First-principles data

[r2SCAN] La8In (I4/mmm): volume = 36 Å³/atom
[r²SCAN+rVV10] Ba₂Ru₃Ge₃ (P6₃/mcm, no. 193): volume = 26 Å³/atom
[r²SCANh] B2O3 (P-62c): volume = 23 Å³/atom; vs experiment: B2O3 (P3121): volume 9.05 Å³/atom (diffraction)
[HSE06] AlVO₄ (aluminium orthovanadate) (Cmcm, no. 63): volume = 11 Å³/atom
[HSE06] CuGe₇V₈O₃₂ (Cm, no. 8): volume = 10 Å³/atom
[r2SCAN] MnV₂O₃ (Cmcm, no. 63): volume = 10 Å³/atom
[HSE06+D3] Cs₈Li₅Cu₃Te₈ (Pm, no. 6): volume = 33 Å³/atom
[r2SCAN] BaPtO₃ (barium platinate) (P6₃/mmc, no. 194): volume = 14 Å³/atom
[r2SCAN] SiS₂ (silicon(IV) sulfide) (I4₁/acd, no. 142): volume = 24 Å³/atom; vs experiment: SiS2 (I-42d): volume 21.34 Å³/atom (diffraction)
[r2SCAN] Ni₂GeSb (P6̄m2, no. 187): volume = 15 Å³/atom
[r²SCAN+rVV10] Mo4N3 (Imm2): volume = 11 Å³/atom
[r2SCAN] full-Heusler LuPd₂Sn: volume = 19 Å³/atom; vs experiment: volume 18.34 Å³/atom (diffraction)
[r2SCAN] CaRh₃Be₂ (P6/mmm, no. 191): volume = 14 Å³/atom
[r2SCAN] Pb17PtZr6Ti12O54 (Pm): volume = 14 Å³/atom
[r2SCAN] Y₃Al₄Si₅ (R3̄m, no. 166): volume = 21 Å³/atom
[r2SCAN] TbWN₃ (Iba2, no. 45): volume = 14 Å³/atom
[r²SCAN+rVV10] La₆YBiO₁₂ (R3̄, no. 148): volume = 18 Å³/atom
[r2SCAN] CeCoGe₂ (Cmcm, no. 63): volume = 19 Å³/atom
[r2SCAN] Pb2Cu2S2F3 (P4/nmm): volume = 17 Å³/atom
[r2SCAN] Hg₃S₂F₂ (I2₁3, no. 199): volume = 20 Å³/atom; vs experiment: volume 19.26 Å³/atom (diffraction)
[r²SCAN+rVV10] Na2TeO3 (P21/c): volume = 14 Å³/atom; vs experiment: volume 14.67 Å³/atom (diffraction)
[r2SCAN] Pd₂CuGa (P4/mmm, no. 123): volume = 14 Å³/atom
[optB86b-vdW] InCl (Cmcm): volume = 29 Å³/atom; vs experiment: InCl (P213): volume 29.56 Å³/atom (diffraction)
[r2SCAN] Y₂Be₃N₄ (Fmmm, no. 69): volume = 11 Å³/atom
[r2SCAN] Al₂BiSb (P4̄m2, no. 115): volume = 31 Å³/atom
[r2SCAN] Cu3VO4 (I-42m): volume = 11 Å³/atom
[r2SCAN] HfW₂O₈ (hafnium tungstate) (C2/m, no. 12): volume = 16 Å³/atom
[r²SCAN+rVV10] SrBiSe2 (P4/mmm): volume = 29 Å³/atom
[r2SCAN] ScGe₄ (Cmcm, no. 63), no spin: volume = 19 Å³/atom
[r²SCAN+rVV10] PdGaF₇ (C2/c, no. 15): volume = 12 Å³/atom
[r2SCAN] Fe₄GeTe (P6̄2m, no. 189): volume = 17 Å³/atom
[r²SCAN+rVV10] HgAsO₃I (R3̄, no. 148): volume = 22 Å³/atom